| Crystal | Symmetry | System | Method | Remark | Result | lab value |
|---|---|---|---|---|---|---|
| tetragonal manganese(II) nitride (Mn3N2) | I4/mmm, #139 | (001) plane strained biaxially by +2% | OFR2 | not the ground state | density of states N(E) averaged over approximately E_F ± 0.2 eV 0.724 states/eV per atom; spin polarisation near the Fermi level -31.30 %; largest atomic spin magnetic moment 2.828 μ_B | unstrained Mn3N2 (I4/mmm): ordered moment 3.4 μB (for Mn, 11 K, neutron powder diffraction) |
| orthorhombic TlKS | Pnma, #62 | - | SCAN | - | hole conductivity effective mass (directional harmonic mean) 1.863 m₀ | - |
| rhombohedral GeBiTe3 | R-3, #148 | - | r2SCAN+D3(BJ) | - | formation energy -0.19 eV/atom | - |
| Pb6SSeTe4 | Cm | -1% biaxial strain in the (100) plane | DFT (r2SCAN) | - | cell volume per atom 32.2 Å³ per atom | - |
| monoclinic silicon (Si) | C2/m, #12 | (010) plane strained biaxially by +1.2% | evGW@r2SCAN | - | computed bandgap 1.08 eV | Si (Fd-3m): band gap 1.12 eV (298 K, undoped) |
| rhombohedral Zn3InAlSe6 | R3, #146 | - | TASK | - | computed lowest direct band-gap energy E_dir 2.713 eV | - |
| trigonal AlSiO3 | P-31m, #162 | +2% [1-100] uniaxial strain, lateral dimensions fixed | TASK | - | computed lowest direct band-gap energy E_dir 7.135 eV | - |
| orthorhombic C5H3Cl2N | Fmm2, #42 | - | HSE06+D3(BJ) | - | computed bandgap 4.82 eV | - |
| orthorhombic CaLa3Te4 | Cmmm, #65 | - | PET-MAD-S 1.6 (machine-learned potential) | without LO-TO splitting | highest phonon wavenumber at q = 0 (without LO–TO splitting) 154 cm⁻¹ | - |
| monoclinic W3CrO12 | Cm, #8 | (001) plane strained biaxially by +3% | DFT (r2SCAN) | - | cell volume per atom 14.1 Å³ per atom | - |
| CaPb2Te3 | P-3m1 | - | hybrid DFT (HSE06) | - | computed bandgap 1.64 eV | - |
| trigonal NaLiNb2Se4 | P-3m1, #164 | - | DFT (PBEsol) | - | K_0 71 GPa | - |
| orthorhombic WAlO4 | Immm, #71 | - | DFT (r2SCAN) | - | crystal density 7.487 g/cm^3; mean distance to the closest neighbouring atom 1.903 angstrom; length of lattice vector a 6.374 angstrom; length of lattice vector b 6.573 angstrom; c-axis lattice parameter 11.64 angstrom | WAlO4 (C2/m): density 7.69 g/cm³ (single crystal) |
| ZnPt4Ni2Pd2 | Imm2 | on the lattice of MgPt4Ni2Pd2 | DFT (r2SCAN) | - | density of states N(E) averaged over approximately E_F ± 0.2 eV 0.685 states/eV per atom; spin polarisation near the Fermi level -29.25 %; largest atomic spin magnetic moment 1.054 μ_B | - |
| KLuTe2 | R-3m | on the lattice of KGdTe2 | DFT (r2SCAN) | - | isotropic shear modulus μ (Hill approximation) 18.07 GPa; Young's modulus (Voigt–Reuss–Hill average) 43.63 GPa; elastic tensor component C11 54.84 GPa; elastic tensor component C12 11.88 GPa; elastic tensor component C13 12.62 GPa | - |
| monoclinic NbSn2Se2S4 | C2/m, #12 | - | r2SCAN+D3(BJ) | - | cell volume per atom 23.4 Å³ per atom | - |